PET-OMat-S+D3(BJ) (machine-learned potential) predicts that In2SeS (space group P3m1) has a mean atomic volume of 28 Å^3/atom.
GFN1-xTB (tight binding) predicts that Ga3AlAs4 (space group P3m1) (at 4 GPa) has a mean atomic volume of 22 Å^3/atom.
PBE predicts that BiSb (space group R3m) has a mean atomic volume of 34 Å^3/atom.
r2SCAN+rVV10 predicts that PbGe (space group F-43m) (+0.8% uniaxial strain along [111]) has a mean atomic volume of 32 Å^3/atom.
rev-vdW-DF2 predicts that WMo3Se2Te6 (space group P3m1) has a mean atomic volume of 24 Å^3/atom.
PBE+D3(BJ) predicts that TaWSe4 (space group P-3m1) has a mean atomic volume of 21 Å^3/atom.
r2SCAN gives V3Si (space group P63/mmc) a mean atomic volume of 13 Å^3/atom. In experiments on V3Si (Pm-3n), the volume is 13.03 Å³/atom (diffraction).
PW91 predicts that CsCl-type TlI (space group Pm-3m) has a mean atomic volume of 39 Å^3/atom. In experiments on it, the volume is 36.99 Å³/atom (diffraction).
AM05 predicts that HfWC2 (space group R-3m) has a mean atomic volume of 11 Å^3/atom.
EAM (force field) predicts that Fe2Pt3Co3 (space group P4mm) (+1.6% biaxial strain in the (001) plane) has a mean atomic volume of 12 Å^3/atom.
LDA gives NiPb3P4 (space group I-42m) a mean atomic volume of 25 Å^3/atom.
MACE-MPA-0 (machine-learned potential) gives BaCuF4 (space group Cmc21) a mean atomic volume of 15 Å^3/atom. Experimentally, it has a volume of 14.46 Å³/atom (diffraction).